crystal  symmetry  system  theory  remark  calculated bandgap [eV]  experiment
SrMg2Sb2O8  R-3, No. 148  -  DD-r2SCANH  -  5.13  -
CaMg5P4  P-3m1  +1.6% biaxial strain in the (0001) plane  HSE06 hybrid DFT  -  1.79  -
ScGa4AlSb6  P3m1, No. 156  -  HSE06 hybrid DFT  -  0.93  -
MgHgS2  R-3m  at 4 GPa  HSE06 hybrid DFT  -  2.22  -
HfTi2S6  C2/m, No. 12  -  HSE06+D3(BJ)  -  0.73  -
InGaS3  Cmc21, No. 36  +0.75% biaxial strain in the (010) plane  HSE12+SOC  -  2.99  unstrained InGaS3 (P61): band gap 2.73 eV (imaging spectroscopic ellipsometry)
TiPS  P4/nmm  on the lattice of ZrPS  HSE06 hybrid DFT  -  0.00  -
CsRbSn2O3  R-3m, No. 166  at 1.5 GPa  DD-r2SCANH  -  2.30  -
Rb2ZnGeSe4  I-42m, No. 121  -  DFT-LDA  -  1.46  -
ScPtAl  P-62m, No. 189  -  HISS+SOC  -  0.00  -
w-BN  -  +2.4% uniaxial strain along [1-100], other dimensions held  GFN1-xTB (tight binding)  -  9.02  unstrained BN (hexagonal (α-BN), P63/mmc): band gap 6.0 eV (approximate)
MoGaO3  P21/m, No. 11  -  HSE12s  not the ground state  2.21  -
W2Nb2Ge3Si5  P4mm, No. 99  -  optB88-vdW  -  0.00  -
Zr2PtS6  P-3m1, No. 164  +1% uniaxial strain along [1-100]  TASK  -  1.21  -
IrPTe  P213, No. 198  -  HSE06 hybrid DFT  -  1.61  -
LaAgSn  F-43m  -  HSE06 hybrid DFT  -  0.00  -
LaTiTaO6  P-31c  +1% biaxial strain in the (0001) plane, other dimensions held  r2SCAN meta-GGA  -  3.95  -
Ag2GaBSe4  I-4, No. 82  -  DFT-LDA  -  0.78  -
ordered HfSe1.75S0.25  Cm, No. 8  -  HSE06 hybrid DFT  -  1.18  -
Fr2NbSeBr5  I4mm, No. 107  -  M11-L  -  1.59  -
AgCu2Sn2  P-6m2, No. 187  on the lattice of PdCu2Sn2  HSE06 hybrid DFT  -  0.00  -
GaBP2  R3m, No. 160  +3% biaxial strain in the (0001) plane, other dimensions held  r2SCAN50  -  3.62  -
MgAg2SnS4  I-42m  on the lattice of MgAg2SnSe4  HSEsol  -  1.41  -
GeSi5C5Sn  P3m1, No. 156  +1.6% biaxial strain in the (0001) plane  HSE06 hybrid DFT  -  0.00  -
CsAgPo  P4/nmm  +3% biaxial strain in the (001) plane  HSE06 hybrid DFT  -  1.07  -
K2NiCl4  P4/mmm, No. 123  on the lattice of K2PtCl4  HSEsol  -  3.37  -
Ga2BP3  I-4m2, No. 119  on the lattice of Al2BP3  HSE06 hybrid DFT  -  1.51  -
TaNbCo3Cu  R3m, No. 160  -  DFT-LDA  -  0.00  -
TaNbCuAl3  R3m, No. 160  -1% uniaxial strain along [1-100]  HSE06 hybrid DFT  -  0.00  -
GeSi7  P3m1  -  HSE06 hybrid DFT  -  0.98  -
TaPt8  I4/mmm, No. 139  +1.6% uniaxial strain along [100], other dimensions held  DFT (PBEsol)  -  0.00  -
ZrNbVN3  Cm, No. 8  on the lattice of TaNbVN3  HSE06 hybrid DFT  -  0.00  -